First-principles data

crystal; space group; case; method; remark; result; experiment
beta-sodium disulfide; -; -3% biaxial strain in the (11-20) plane; SCAN; -; calculated electronic band gap 1.69 eV; -
AgCu4NiSn2; No. 160; at 8 GPa; PBEsol; -; "lattice constant a 4.252 angstrom; cell length c 20.91 angstrom; crystal density 10.02 g/cm^3; average nearest-neighbor distance 2.531 angstrom; shortest center-to-vertex distance in the Ni coordination polyhedron 2.451 angstrom; first-shell Ni bond distance (max.) 2.598 angstrom"; -
hexagonal lanthanum bromide; -; -; HSE06; -; calculated direct gap Eg,dir 4.558 eV; optical gap 5.4 eV (10 K, synchrotron luminescence excitation spectra)
LiBiO3; R-3c; -; PBEsol; doubtful; direction-averaged hole mass mh (harmonic mean) 2.633 m_e; -
Fe3Y; No. 166; +2% biaxial strain in the (0001) plane; PET-OMat-S (machine-learned potential); -; "energy difference ΔE with respect to the unstrained lattice 6.061 meV/atom; mean in-plane normal stress in the tension-positive convention 3.197 GPa"; -
AlCeNi4; No. 65; on the lattice of CeNi4Si; PBE; -; "average nearest-neighbor distance 2.468 angstrom; average Al-site bond length (8 nearest neighbors) 2.429 angstrom"; -
A15-type GeV3; -; -; PBE; -; near-Fermi-level density of states (DOS, window half-width ≈ 0.2 eV) 1.471 states/eV per atom; -
PdPtSe2; No. 164; -; WC; -; "near-Fermi-level density of states (DOS, window half-width ≈ 0.2 eV) 0.508 states/eV per atom; Fermi-surface average of vF 4.735 10⁵ m/s"; -
KVSe2; C2/c; -; PBEsol; -; "crystal density 3.776 g/cm^3; average nearest-neighbor distance 2.614 angstrom; lattice constant a 7.127 angstrom; b-axis lattice constant 11.82 angstrom; cell length c 5.653 angstrom; β (conventional cell) 113.7 degrees"; -
B4CoFe3; No. 44; -; PBEsol; -; "near-Fermi-level density of states (DOS, window half-width ≈ 0.2 eV) 0.591 states/eV per atom; near-EF spin polarization -55.35 %; largest atomic spin magnetic moment 1.582 Bohr magnetons"; -
Ge9Si7; P3m1; +1.5% biaxial strain in the (10-10) plane, other dimensions held; MACE-MPA-0 (machine-learned potential); -; "energy difference ΔE with respect to the unstrained lattice 5.756 meV/atom; mean in-plane normal stress in the tension-positive convention 2.698 GPa"; -
nickel nitride; No. 182; -; WC; -; calculated electronic band gap 0.00 eV; -
RuIr5; C2/m; -2.4% uniaxial strain along [001]; r2SCAN; -; "first-shell Ru bond distance (max.) 2.738 angstrom; average strain perpendicular to the loading direction 0.565 %"; -
F12LiNa3Ni4; No. 6; -; PBE+U; -; volume per atom 11.4 Å3/atom; -
MoS2Te2W; -; sheet, +2% biaxial strain in its plane; HSE06@PBE; -; electron affinity χ 3.80 eV; -
Cu2PbSnTe4; No. 82; -; PBEsol; -; "lattice constant a 6.375 angstrom; cell length c 12.54 angstrom; crystal density 6.278 g/cm^3; average nearest-neighbor distance 2.652 angstrom; shortest center-to-vertex distance in the Sn coordination polyhedron 2.871 angstrom; first-shell Sn bond distance (max.) 2.871 angstrom"; -